{"compound": "PbSnS2", "space_group": "Amm2, orthorhombic", "method": "HISS", "calculated energy band gap [eV]": 1.2, "experiment": "PbSnS2 (Pnma): optical gap 1.05 eV"}
{"compound": "ZrTa7C4", "space_group": "Pm, monoclinic", "method": "DFT (PBEsol)", "calculated energy band gap [eV]": 0.0}
{"compound": "N", "space_group": "Pa-3", "method": "mTASK", "calculated energy band gap [eV]": 9.6, "experiment": "N2 (Pa-3): optical gap 8.5 eV (film, 6 K, VUV absorption)"}
{"compound": "Mg2NiAl", "space_group": "P63/mmc, hexagonal", "system": "-1.5% uniaxial deformation along [1-100]", "method": "DFT-LDA", "calculated energy band gap [eV]": 0.0}
{"compound": "ScAlSi2", "space_group": "P-3m1, trigonal", "method": "DFT (PBEsol)", "calculated energy band gap [eV]": 0.0}
{"compound": "Cd2Hg3ZnS6", "space_group": "Cm", "system": "at 4 GPa", "method": "rVV10", "calculated energy band gap [eV]": 0.2}
{"compound": "Lu3PdNi2", "space_group": "P4/mmm", "system": "-2% biaxial strain in the (100) plane", "method": "r2SCAN meta-GGA", "calculated energy band gap [eV]": 0.0}
{"compound": "LiRuS3", "space_group": "R-3, rhombohedral", "method": "HSE06 hybrid DFT", "calculated energy band gap [eV]": 0.0}
{"compound": "CsRb2Ag3As2", "space_group": "R-3m, rhombohedral", "system": "-1.5% (0001) biaxial strain", "method": "BLYP", "calculated energy band gap [eV]": 1.4}
{"compound": "SnZr3Se6Te2", "space_group": "P3m1, trigonal", "system": "at p = 4.5 GPa", "method": "HSE06 hybrid DFT", "calculated energy band gap [eV]": 0.0}
{"compound": "V3InN", "space_group": "Pm-3m, cubic", "method": "DFT (PBEsol)", "calculated energy band gap [eV]": 0.0}
{"compound": "TiNb2WSe8", "space_group": "Pmm2, orthorhombic", "method": "HSE06+D3(BJ)", "calculated energy band gap [eV]": 0.0}
{"compound": "CdHfF6", "space_group": "P4/mmm, tetragonal", "system": "-2.25% (001) biaxial strain", "method": "DFT (PBEsol)", "calculated energy band gap [eV]": 0.0}
{"compound": "ZrSn2PtSe8", "space_group": "P2/m, monoclinic", "system": "at p = 2 GPa", "method": "HSE12", "calculated energy band gap [eV]": 0.9}
{"compound": "LuGaSn2", "space_group": "P4/nmm", "method": "r²SCAN+rVV10+SOC", "calculated energy band gap [eV]": 0.0}
{"compound": "IrGa4Al", "space_group": "I4/mcm", "method": "HSE06 hybrid DFT", "calculated energy band gap [eV]": 0.0}
{"compound": "Ag3BiO4", "space_group": "Amm2, orthorhombic", "method": "HSE06 hybrid DFT", "calculated energy band gap [eV]": 0.0}
{"compound": "Na2BaBe2F8", "space_group": "R-3m, rhombohedral", "system": "keeping the Na2SrBe2F8 lattice", "method": "DFT (PBEsol)", "calculated energy band gap [eV]": 7.0}
{"compound": "Ru3Ni2Cu", "space_group": "P4mm", "system": "on the lattice of Co3Ni2Cu", "method": "PBEsol+DMFT", "calculated energy band gap [eV]": 0.0}
{"compound": "PuS", "space_group": "Pm-3m, cubic", "method": "PBEsol+SOC", "calculated energy band gap [eV]": 0.0, "experiment": "PuS (Fm-3m): band gap 0.24 eV"}
{"compound": "Ge6O", "space_group": "P-31m, trigonal", "method": "DFT-LDA", "calculated energy band gap [eV]": 0.0}
{"compound": "CaAg2", "space_group": "Imma, orthorhombic", "method": "TPSS", "calculated energy band gap [eV]": 0.0}
{"compound": "CoPtAl2", "space_group": "P1, triclinic", "method": "r2SCAN meta-GGA", "calculated energy band gap [eV]": 0.0}
{"compound": "BaCa3Ge4O12", "space_group": "Pm, monoclinic", "system": "-2.4% (100) biaxial strain", "method": "DFT-LDA", "calculated energy band gap [eV]": 1.4}